First-principles data

Within BEEF-vdW, Hf2Sc4CuAu (#47) (1 + 1 superlattice) is found to have a computed band-gap energy of 0.00 eV. ordered PbHf0.5Zr0.5O3 (#38) (1 + 1 superlattice) was studied in r2SCAN, where its density equals 8.975 g/cm3, its mean nearest-neighbour distance equals 2.097 angstrom, its unit cell dimension a equals 8.251 angstrom, its lattice parameter b equals 5.860 angstrom, its c equals 5.970 angstrom and its average distance from Hf to its 6 nearest neighbors equals 2.088 angstrom. Within PBEsol, LaTaO4 (P2/c) is found to have a V/N of 13.6 Å³/atom. In the lab, LaTaO4 (Cmc21) shows a volume of 13.63 Å³/atom (diffraction). Within r2SCAN, Ti4GeB2P (P-6m2) is found to have a V/N of 13.9 Å³/atom. ordered In0.5Ga0.5As (#156) (1 + 1 superlattice) was studied in PBEsol, where its Hill shear modulus equals 31.26 GPa, its Young's modulus (Voigt–Reuss–Hill average) equals 79.94 GPa, its Hill-averaged Poisson ratio equals 0.279, its Vickers hardness H_V from an empirical formula equals 4.720 GPa, its longitudinal wave velocity of the polycrystalline aggregate equals 4.321 km/s and its transverse sound velocity v_t of the polycrystalline aggregate equals 2.393 km/s. Within r2SCAN, Ni3Cd (#194) is found to have a heat of formation of 0.14 eV/atom. Within r2SCAN, LaLuV2O8 (#13) (2 + 2 superlattice) (remark: doubtful) is found to have a direction-averaged hole mass m_h (harmonic mean) of 5.005 m_0. Within HSE06, Ta2NbW3 (R-3m) is found to have a near-Fermi-level density of states (DOS, window half-width ≈ 0.4 eV) of 0.435 states/eV per atom. Within r²SCAN+SOC, Y4Ru2Zn2BC (Pmma) (2 + 2 superlattice) is found to have a near-Fermi-level density of states (DOS, window half-width ≈ 0.4 eV) of 0.433 states/eV per atom. Within r2SCAN, ordered LiAuSe0.5S0.5 (#38) (1 + 1 superlattice) is found to have a direction-averaged hole mass m_h (harmonic mean) of 0.443 m_0. Within SCAN+rVV10, Hf6FeSe2 (P-62m) is found to have a heat of formation of -0.62 eV/atom. Within EAM (force field), WFe3 (Cmcm) is found to have a Debye temperature Θ_D from the average sound velocity of 411.6 K. ordered YNiCuZn0.5Cd0.5 (#7) (2 + 2 superlattice) was studied in r2SCAN, where its V/N equals 17.7 Å³/atom. Ta6AlGa (C2/m) (2 + 2 superlattice) was studied in PET-OMAD-S (machine-learned potential), where its V/N equals 17.0 Å³/atom. Rh2PtTi4 (R-3m) was studied in PBEsol, where its bulk modulus B_0 equals 168 GPa. Within r2SCAN, SnGeSe4 (P2221) (2 + 2 superlattice) is found to have an electron effective mass m* of 0.32 m_0.